DFT results

CsLiSO3·2H2O [Cm] by r2SCAN meta-GGA → average volume per atom 12.7 Å3/atom; vs experimental value: volume = 12.84 Å³/atom (diffraction)
Li2MgGeO4 [#31] by r2SCAN meta-GGA → average volume per atom 10.8 Å3/atom